Calculated properties

KN3 (P4/mmm); SevenNet-l3i5+D3(BJ) (machine-learned potential); volume per atom 17.2 A^3/atom [measured: KN3 (I4/mcm): volume = 16.62 Å³/atom (diffraction)]
Nb2Cu4TlKS8 (#6); hybrid DFT (HSE06); theoretical density 3.949 g/cm³; average nearest-neighbor distance 2.424 angstrom; unit-cell parameter a 5.573 angstrom; cell parameter along the b axis 7.577 angstrom; c lattice constant 9.706 angstrom; ∠(a, c) of the conventional cell 105.4 degrees
GaAl3Sb2As2 (Pmm2); DFT (r2SCAN); volume per atom 26.0 A^3/atom
SnPb2S3 (#59); PET-OMat-S (machine-learned potential); volume per atom 26.6 A^3/atom
Ba2CdWO6 (I4/m), at 6 GPa; N12-SX; theoretical min. direct gap 5.019 eV
Cu3Ni (#65); EAM (force field); structural energy difference relative to the I4/mmm form -0.070 meV per atom
TaCa2N3 (#15); PET-OMat-S+D3(BJ) (machine-learned potential) (remark: without LO-TO splitting); highest Γ-point phonon frequency 756 cm-1
TlLiS (#156); N12; effective mass of electrons 0.47 m_e
InGaSe2 (Pmn21); DFT (PBEsol); theoretical density 6.015 g/cm³; average nearest-neighbor distance 2.556 angstrom; unit-cell parameter a 3.978 angstrom; cell parameter along the b axis 10.60 angstrom; c lattice constant 4.485 angstrom; mean distance d_avg of the 3 nearest atoms from the Se site 2.593 angstrom
V2MoRh (Fm-3m); PET-OMat-S (machine-learned potential); modulus of rigidity (Hill average) 78.76 GPa; Hill Young's modulus EH 210.4 GPa; C11 335.6 GPa; C12 152.2 GPa; C44 71.14 GPa; νH 0.336
PdTa2 (#129); HISS+SOC; theoretical energy band gap 0.00 eV
CsNaMg2Bi2 (P4mm); DFT (PBEsol) (remark: doubtful: two programs disagree under PBEsol); νH 0.309
Al3BP4 (#38); hybrid DFT (HSE06); volume per atom 18.2 A^3/atom
Cs2SnCl4Br2 (I4/mmm); DFT (LDA); frequency of the lowest Γ-point optical mode (negative values denote imaginary frequencies) 45.32 cm-1
cadmium cyanamide (CdCN2) (#166); GLLB-SC; theoretical energy band gap 3.97 eV
Pt2YLa (#38), -0.8% (001) biaxial strain; MS-B86bl; volume per atom 23.3 A^3/atom
ZrIrZnIn (F-43m), +1% uniaxial strain along [110]; DFT (r2SCAN); volume per atom 17.4 A^3/atom
NbZrSc2Ge2 (#115); DFT (PBEsol); frequency of the lowest Γ-point optical mode (negative values denote imaginary frequencies) 116.8 cm-1
AgBa2O4 (#139); vdW-DF3-opt2; volume per atom 16.3 A^3/atom
FeLiI4 (#82); PBEsol+SOC; highest spin magnetic moment among all atomic sites 3.456 μ_B; largest single-atom μ_orb (magnitude) 0.131 μ_B
Zn2Hf (#191); DFT (LDA); electronic DOS in a window of about ±0.2 eV centered on the Fermi energy 0.641 states/eV per atom; average band velocity magnitude at EF 4.497 10⁵ m/s
In2Ga3P3As2 (R3m); AM05; theoretical min. direct gap 0.180 eV
Fe3Co2 (#12), -1.2% (001) biaxial strain; PBEsol+DMFT; theoretical energy band gap 0.00 eV
Rb3I2ClF6 (#12); DFT (PBEsol); ΔHf -1.87 eV per atom
ordered Mg0.5Zn0.5Se (#115); DFT (r2SCAN); unit-cell parameter a 4.094 angstrom; c lattice constant 5.827 angstrom; theoretical density 4.209 g/cm³; average nearest-neighbor distance 2.493 angstrom; minimum first-shell coordination distance d_min of Se 2.472 angstrom; longest Se–neighbour distance in the first coordination sphere 2.554 angstrom
TeSe2 (C2); DFT (r2SCAN) (remark: doubtful: it includes the strain energy of another functional's geometry); ΔHf -0.01 eV per atom
V4GeSiN2 (#187); SCAN (remark: doubtful: it includes the strain energy of another functional's geometry); ΔHf -0.78 eV per atom
hafnium diselenide (HfSe2) (#61); DFT (r2SCAN); ΔHf -1.37 eV per atom
Y4PAsBi2 (#10), with the lattice vectors of Sc4PAsBi2; DFT (r2SCAN); theoretical energy band gap 0.00 eV
Pb2Ge3 (C2/m); PET-OMAD-S (machine-learned potential); volume per atom 29.5 A^3/atom
CsNO3 (Pmmn); DFT (LDA); theoretical energy band gap 3.06 eV
NiIrBa2O6 (#225), (001) in-plane biaxial strain of +3%, no out-of-plane cell relaxation; PET-OMat-S (machine-learned potential); strain energy per atom 19.59 meV per atom; avg. in-plane stress (+ = tension) 7.002 GPa